| Crystal | Symmetry | Case | Method | Remark | Calculated energy band gap [eV] | experimental value |
|---|---|---|---|---|---|---|
| Ba2UCrO6 | #123 | P4/mmm ordering, 33% unlike pairs | GGA-PBEsol | doubtful | 0.00 | - |
| ScAuGa | #189 | - | HSE | - | 0.00 | - |
| L12 Pt3Ag | Pm-3m | +1% uniaxial strain along [110], other dimensions held | LDA | - | 0.00 | - |
| K2NiF4-type Sr2VO4 | - | biaxial ε∥ = -1.5%, (001) plane | HSE | - | 0.00 | Sr2VO4 (I4/mmm): band gap 0.2 eV (film, optical conductivity) |
| Na2ThSb2 | #164 | shear strain of +1.5% between the [1-100] and [11-20] directions | HISS | - | 1.27 | - |
| ScFeSb | #186 | - | AM05+SOC | - | 0.00 | - |
| LiTaO3 | #221 | - | LDA (VWN) | - | 2.29 | LiTaO3 (R3c): band gap 4.8 eV (powder, UV-vis diffuse reflectance) |
| Al2Se3 | #44 | - | PBE0 | - | 3.20 | Al2Se3 (α): band gap 3.1 eV |